| compound | space group | theory | remark | result | lab value |
|---|---|---|---|---|---|
| sodium gallium bromide (NaGaBr₃) | C2/m | r²SCAN | - | computed E_g (direct) 3.673 eV | - |
| 2H-CuGaO2 | P63/mmc | r²SCAN | - | cell volume per atom 11 Å3/atom | CuGaO2 (R-3m): volume = 11.32 Å³/atom (diffraction) |
| cadmium zinc sulfide (CdZn₆S₇) | R3m | r²SCAN | - | cell volume per atom 20 Å3/atom | - |
| ZrTiC2 | P4/mmm | r2SCAN-L | - | average DOS within approximately ±0.2 eV of the Fermi level 0.147 states/eV per atom | - |
| Sr2MnMgO2Se2 | Cm | PET-OMat-S (machine-learned potential) | - | bulk modulus 53 GPa | - |
| W3MoC4 | Pmm2 | PBEsol | - | cell volume per atom 10 Å3/atom | - |
| RbKSe5 | Cm | AM05+SOC | doubtful: it includes the strain energy of another functional's geometry | ΔE_f -0.6 eV per atom | - |
| Ta₂Ti₃CN₄ | P-6m2 | PBEsol | without LO-TO splitting | highest phonon wavenumber at q = 0 (without LO–TO splitting) 699 cm^-1 | - |